cobalt rhodium chloride (Co2RhCl6) in Pnnm; r²SCAN+rVV10; maximum altermagnetic spin splitting 0.37 eV; average AM spin splitting 0.060 eV; energy of the lowest non-altermagnetic order relative to the lowest altermagnetic order 16.7 meV per magnetic atom
Ti-Co-Ga compound TiCoGa in P-62m; DFT-PBE; calculated band gap 0.0 eV
Fe3CrO6 in Pc; r²SCAN+U; crystal density 5.22 g/cm^3; energy above the lowest-energy combination of other phases 6 meV/atom
lithium magnesium vanadium oxide (LiMgVO4) in I-4; r²SCAN+D3; crystal density 2.73 g/cm^3; energy above the lowest-energy combination of other phases 117 meV/atom
Ra3PtI4 in P63/m; r²SCAN+rVV10; crystal density 6.89 g/cm^3; energy above the lowest-energy combination of other phases 80 meV/atom; cohesive energy 3.77 eV per atom
KOH·2H2O in P4mm, compare: mixture; PBE against the same mixture; ΔE_PBE vs. competing-phase mixture 5 meV/atom
ordered Cs2AuSb0.5P0.5 in Amm2; DFT-r2SCAN; calculated band gap 1.2 eV
nickel copper zinc antimonide (NiCuZn3Sb3) in P3m1, (10-13) face, spin polarization neglected; DFT-r2SCAN; specific surface energy 0.7 J/m²
sodium copper sulfide (Na3Cu7S7) in R3m; DFT-r2SCAN; crystal density 4.19 g/cm^3; energy above the lowest-energy combination of other phases 22 meV/atom; cohesive energy 3.59 eV per atom; total density of states (TDOS) at EF 0.60 per eV per atom
HgC4F6 in P-1; r²SCAN+D4; crystal density 3.92 g/cm^3; energy above the lowest-energy combination of other phases 524 meV/atom
lithium titanium vanadium oxide (LiTi2V2O6) in R-3; DFT-r2SCAN (remark: the magnetic order is undecided); net magnetic moment μ 0.0 Bohr magnetons per atom
lithium lutetium oxide (LiLu3O5) in C2, site: Lu1; an estimate of Eu²⁺'s light (r²SCAN+U ΔSCF and a learned potential's force constants); estimated Stokes shift of the Eu²⁺ emission 0.48 eV; estimated FWHM of the Eu²⁺ emission band at 300 K 294 meV